Computed values

Crystal, Space group, System, Method, Remark, Result, observed
NaKSe, #216, "P_Se, 1 of 8 replaced", DFT-PBE, -, total spin magnetic moment of the cell 1 Bohr magnetons; max. atomic spin moment m_s 0.877 Bohr magnetons, -
fluorite-type CoSi2 (110) surface, #225, t_film = 9.4 Å, DFT (LDA), doubtful: it includes the strain energy of another functional's geometry, surface energy per unit area 2.08 J m⁻², -
Ta2Mo2SSe7, P3m1, "neutral Mo vacancy (site 1 of 2), 36-atom cell", DFT-PBEsol, -, "near-Fermi-level density of states (DOS, window half-width ≈ 0.4 eV) 0.620 states/eV per atom", -
SnSi13, #146, "neutral Xe_i, in the silicon-rich limit, using a cell of 42 atoms", SevenNet-l3i5 (machine-learned potential), -, E_form 6.47 eV, -
HFeSe2 (100) surface, #62, t_film = 17.9 Å, DFT-PBE, doubtful: it includes the strain energy of another functional's geometry, surface energy per unit area 0.36 J m⁻², -
Ca2N (11-20) surface, #166, t_film = 7.1 Å, WC, doubtful: it includes the strain energy of another functional's geometry, surface energy per unit area 0.99 J m⁻², -
ZrHf2S6, #164, "neutral v_Hf, supercell of 36 atoms", DFT (LDA), "doubtful: the moment doesn't fit the electron count, so bands are partly filled on this k-mesh", total spin magnetic moment of the cell 1.625 Bohr magnetons; max. atomic spin moment m_s 0.259 Bohr magnetons, -
Hf2SSe2Te, #156, -, r²SCAN+D3(BJ)-ATM, -, formation enthalpy -1.48 eV/atom, -
fluorite-type PtGa2, Fm-3m, "(110) surface, 8.4 Å film", DFT-PBEsol, -, surface energy per unit area 1.17 J m⁻², -
Sc2ZrAs2Se2, Pmmm, "S substituting for Se (next to 2 Sc and 2 Zr), 1 in 8", MACE-MPA-0 (machine-learned potential), -, energy of substitution -0.28 eV, -
InHf2N3, #71, -, PET-OMat-S (machine-learned potential), -, mean atomic volume 12.2 A^3/atom, -
β-AlNi (110) surface, -, t_film = 10.2 Å, DFT-PBE, -, "near-Fermi-level density of states (DOS, window half-width ≈ 0.2 eV) 0.505 states/eV per atom", -
MoW2TaSe8, #25, "neutral v_Se (site 3 of 4), 24-atom cell, μ_i = μ_i(pure element)", rev-vdW-DF2, -, E_form 2.63 eV, -
MnOF, Pnma, -, PBE+U, -, net magnetic moment μ 1.33 μB/atom, -
Ca3CTe, Pm-3m, -, MACE-MPA-0 (machine-learned potential), -, formation enthalpy -0.62 eV/atom, -
GeBi2Te4, #166, "2D slab, layer count 1", DFT-HSE06, -, valence band maximum below the vacuum level 5.52 eV, -
BiCa4As, #107, "P_As, 1 of 5 replaced", MACE-MPA-0 (machine-learned potential), -, energy of substitution 0.25 eV, -
ZnMgSi2N4, #4, "neutral Si_N (site 2 of 4), supercell of 32 atoms", DFT-r2SCAN, -, total spin magnetic moment of the cell 1 Bohr magnetons; max. atomic spin moment m_s 0.153 Bohr magnetons, -
SnSi2S2O4, #1, -, DFT-PBEsol, doubtful, hole effective mass (harmonic mean over directions) 1.992 mₑ, -
wurtzite GaSb (11-20) surface, #186, t_film = 6.5 Å, DFT-PBEsol, -, calculated direct band gap 0.895 eV, "GaSb (P63mc): band gap 0.84 eV (nanostructure, monochromated valence EELS onset)"
AuHO2, #31, "2D slab, 5-layer-thick film", HSE06@PBE, -, calculated electronic band gap 2.62 eV, -
Co4SiGe (010) surface, #11, t_film = 5.6 Å, DFT-PBEsol, -, net magnetic moment μ 0.66 μB/atom, -
NaTl-type LiZn, Fd-3m, "(111) surface, 7.0 Å film", DFT (LDA), -, work function Φ 3.03 eV, -
PdFe (10-10) surface, #166, t_film = 6.2 Å, DFT-PBEsol, -, work function Φ 4.68 eV, -
HfWSTe3, -, "Ta_Hf in a sheet, with 25% tantalum", DFT-r2SCAN, doubtful, work function Φ 5.04 eV, -
CuNiRu2, #166, -, PET-OMat-S (machine-learned potential), -, minimum optical phonon frequency ω_min at the Γ point (imaginary modes negative) 84.72 cm-1, -
alpha-MoGe2 (001) surface, -, t_film = 12.8 Å, DFT-PBEsol, -, surface energy per unit area 2.44 J m⁻², -
FePCl, #31, -, PBE0, -, calculated maximum gap around the Fermi energy 2.944 eV; calculated HOMO-LUMO energy gap ΔE_HL 2.944 eV, -
Zr2CS MAX phase, -, "Se_S, 1 of 8 replaced", DFT-r2SCAN, -, energy of substitution 0.76 eV, -
Zr3Hf3N4, #8, -, DFT-PBEsol, -, "near-Fermi-level density of states (DOS, window half-width ≈ 0.4 eV) 0.464 states/eV per atom", -
K4PtNi, R-3m, "(11-20) surface, 5.3 Å film", PET-OMat-S (machine-learned potential), -, surface energy per unit area 0.18 J m⁻², -
zinc-blende FeN (110) surface, #216, t_film = 6.0 Å, DFT-r2SCAN, doubtful, calculated electronic band gap 0.21 eV, -